Calculated properties

| formula | symmetry | system | method | remark | result | measured |
|---|---|---|---|---|---|---|
| L10 CoPt | - | ferromagnetic alignment | PBEsol+SOC | - | density of states N(E) averaged over approximately EF ± 0.4 eV 1.226 states/eV per atom; highest spin moment of any atom 1.784 Bohr magnetons; largest orbital moment magnitude on any atom 0.078 Bohr magnetons | CoPt (P4/mmm): ordered moment 1.7 μB (for Co, on a powder) |
| MnSe4Si | C2/m | (100) biaxial strain, ε = +1% | HSE12s | - | highest spin moment of any atom 4.037 Bohr magnetons | - |
| Cd3Mg3S2Se4 | P3m1 | - | N12 | - | cell volume per atom 26 Å3/atom | - |
| Cr2GaN | R3m | collinear AFM, moments changing sign from one (11-20) plane to the next | PBEsol+SOC | - | total magnetic moment per atom 0.0 μB/atom | - |
| As2Ga6InSb5 | R3m | (0001) biaxial strain, ε = +1.5% | DFT-r2SCAN | - | density of states N(E) averaged over approximately EF ± 0.4 eV 0.049 states/eV per atom; ΔE vs. the undeformed cell 4.617 meV/atom; average in-plane stress (tensile positive) 1.784 GPa | - |
| AsBOV | P4/nmm | - | DFT-PBEsol | - | enthalpy of formation -0.3 eV atom⁻¹ | - |
| C32H22CuN8O4S4 | P1 | at 2 GPa | LDA+U | - | highest spin moment of any atom 0.300 Bohr magnetons | - |
| BiCsGeI6 | P312 | - | DFT-PBEsol | - | cell volume per atom 49 Å3/atom | - |
| BPt4U | P6/mmm | - | DFT-r2SCAN | doubtful: the cells may be in different spin or electronic states, so their differences needn't come from the stated change | density of states N(E) averaged over approximately EF ± 0.4 eV 0.703 states/eV per atom; spin polarisation in the vicinity of the Fermi level 54.76 %; highest spin moment of any atom 2.340 Bohr magnetons | - |
| niobium oxydiiodide (NbOI2) | C2/m | - | MACE-MPA-0+D3(BJ) (machine-learned potential) | without LO-TO splitting | highest Γ-point phonon frequency 340 cm⁻¹ | NbOI2 (C2): highest zone-centre phonon 612 cm⁻¹ (Raman) |
| Al3Co4Ni | P4mm | - | WC | - | density of states N(E) averaged over approximately EF ± 0.2 eV 0.559 states/eV per atom; spin polarisation in the vicinity of the Fermi level -21.22 %; highest spin moment of any atom 1.777 Bohr magnetons | - |
| Au3Cd4 | I4/mmm | - | HSE12s | - | cell volume per atom 20 Å3/atom | - |
| Pt3Ag | Pmm2 | - | DFT-PBEsol | - | theoretical E_gap 0.0 eV | - |
| B2Al4As5P | P3m1 | - | LC-ωPBE | - | theoretical E_gap 5.9 eV | - |
| Mo2Se6Ti | P3m1 | +5.4% shear, axes [1-100] and [11-20] | DFT (LDA) | - | theoretical E_gap 0.0 eV | - |
| Cs4O4Ru | C2/m | - | DFT-PBEsol | doubtful: the gap is so narrow that the bands may be inverted | hole conductivity effective mass (directional harmonic mean) 3.520 mₑ | - |
| ordered TiS0.5Te1.5 | Pm | - | optPBE-vdW | - | density of states N(E) averaged over approximately EF ± 0.2 eV 0.419 states/eV per atom | - |
| InGaAlSb3 | Cm | - | DFT-HSE06 | - | min. Sb–1NN distance 2.659 Å; longest Sb–neighbour distance in the first coordination sphere 2.831 Å | - |
| BiI6InK2 | R3 | - | DFT-PBEsol | - | lowest zone-centre optic mode frequency (negative when imaginary) 27.18 cm⁻¹ | - |
| Bi2TeO6 | Aea2 | -1.5% biaxial strain in the (001) plane | DFT-r2SCAN | - | hole conductivity effective mass (directional harmonic mean) 2.658 mₑ; ΔE vs. the undeformed cell 4.888 meV/atom; average in-plane stress (tensile positive) -3.654 GPa | - |
| Au4CuBi4 | I-42m | - | rev-vdW-DF2 | - | density of states N(E) averaged over approximately EF ± 0.2 eV 0.481 states/eV per atom | - |
| YMn2O6 | P-31m | - | TPSS | doubtful: it includes the strain energy of another functional's geometry | enthalpy of formation -2.2 eV atom⁻¹ | - |
| AgAsAu2Te4 | I-42m | - | PET-MAD-S 1.6 (machine-learned potential) | - | K0 49 GPa | - |
| Ca2CrO6Sb | C2/m | - | DFT-r2SCAN | doubtful | hole conductivity effective mass (directional harmonic mean) 2.307 mₑ | - |